Calculated properties

crystal & space group & system & measured & functional & remark & result \\
\hline
Ba2HfS4 & I4/mmm & - & - & the Bethe-Salpeter equation for an X-ray absorption spectrum (on r2SCAN's bands) & at one of S's 2 sites & σ_abs at the first S K-edge XAS peak (BSE) 0.12 Mb \\
chalcopyrite BeSnAs2 & - & bands: hse06, direction: fastest, kelvin: 300, field: 100, length: 50, mass: 0.06, height: 0.43 & - & ensemble Monte Carlo (on r2SCAN's valleys corrected by HSE06, with an input set by hand) & with an input chosen by hand, with couplings borrowed from higher states & electron peak velocity v_peak 2.02 10⁷ cm/s; E-field to attain 90% of max. electron velocity 5.2 kV/cm; field E_p at the maximum of the electron velocity-field characteristic 8.0 kV/cm; drop in electron drift velocity from its peak to its value at twice the peak field 21 %; drift velocity of electrons in an electric field of 100 kV/cm 0.86 10⁷ cm/s; average energy per electron in an electric field of 100 kV/cm 0.595 eV \\
AlMoO4 & Cmmm & - & - & r2SCAN+U & - & computed band-gap energy 1.7 eV \\
Ba2Ca(BO3)2 & C2/m & - & - & HSE & - & computed band-gap energy 5.9 eV \\
Sr2CaWO6 & I4/m & - & - & r²SCAN & - & formation energy per atom -3.0 eV per atom \\
Ruddlesden–Popper Ba3Zr2O7 & - & temperature: 300 & - & HSE & - & largest principal value of the lattice thermal conductivity tensor at 300 K (HSE06, phonon BTE) 3.53 W/m·K; κ_L,avg (300 K, isotopically pure, BTE, HSE06) 2.98 W/m·K; 4ph share of the total scattering rate of heat-carrying phonons at 300 K (HSE06 phonon BTE) 21.4 %; HSE06 BTE mean free path Λ_50 at 50% thermal conductivity accumulation at 300 K 3.3 nm; lattice thermal conductivity κ_a at 300 K (Boltzmann transport, HSE06 hybrid functional) 3.53 W/m·K; lattice thermal conductivity along the b axis at 300 K from the Boltzmann transport equation with HSE06 3.53 W/m·K \\
Mg2Ir6B & Fm-3m & (110) surface & - & r²SCAN & - & electron work function 4.7 eV \\
ordered Hg0.5Cd0.5Se0.5S0.5 & R3m & - & - & r²SCAN & - & bulk elastic modulus 55 GPa \\
CuCd2AlS4 & I-4 & - & - & a fit to the RPA's screening (on r2SCAN's bands) & - & range-separation parameter 1.26 Å⁻¹ \\
Ta2NiSe7 & C2/m & (401) surface, no spin & - & r2SCAN+rVV10 & - & surface energy per unit area 0.3 J m⁻² \\
Pb3CdSe4 & R-3m & - & - & AMSET without the carriers' screening of phonons (r2SCAN's bands fitted to HSE06's, with spin-orbit coupling) & - & POP share of the total hole scattering rate at 600 K (pure crystal) 98 %; ratio of the maximum p-type power factor along the best axis to the worst-axis power factor at the same carrier concentration (AMSET, 600 K) 1.6; maximum p-type power factor along the best axis at 600 K from AMSET 3.9 μW/(cm K²); hole conductivity σ_p from AMSET (10¹⁹ holes/cm³, 600 K) 88 S/cm; μ_p from AMSET at 600 K and 10¹⁹ holes/cm³ 55 cm²/(V s) \\
Na6WP4 & P63mc & - & - & r²SCAN & - & mean atomic volume 23 Å3/atom \\
Sn2Sb2Te5 & P-3m1 & - & - & G0W0 with spin-orbit coupling & - & computed band-gap energy 0.4 eV \\
Ni3Cu13 & C2/m & - & - & r²SCAN & - & hyperbolic bandwidth 0.00 eV; C*_ab 5; CIELAB L* 85.3; CIELAB red–green component 0.00; b* component in CIE L*a*b* color space 5; lowest plasma energy ħω_p over all polarisations 5.73 eV \\
Y6ZrO12 & R-3 & - & - & r²SCAN & - & calculated density 5.17 g/cm3; cohesive energy 6.98 eV per atom \\
pyrophyllite dehydroxylate (Al2Si4O11) & - & - & volume = 13.02 Å³/atom (diffraction) & r2SCAN+rVV10 & - & mean atomic volume 13 Å3/atom \\